Calculated properties

PBEsol run on Zn₄SSe₂Te [Cm] finished: ΔEf = -0.6 eV/atom
PBE run on NiFe [P4mm], -1% biaxial strain in the (001) plane finished: average volume per atom = 11 Å3/atom [measured: unstrained NiFe (P4/mmm): volume = 11.49 Å³/atom (diffraction)]
PBE run on Ba₂GeMoO₆ [P4/mmm] finished: ΔEf = -2.2 eV/atom
PBE+U run on Ba₂Nd₂Fe₄O₁₁ [Cmmm] finished: unit-cell edge length a = 8.040 Å, unit cell dimension b = 15.72 Å, lattice parameter c = 3.945 Å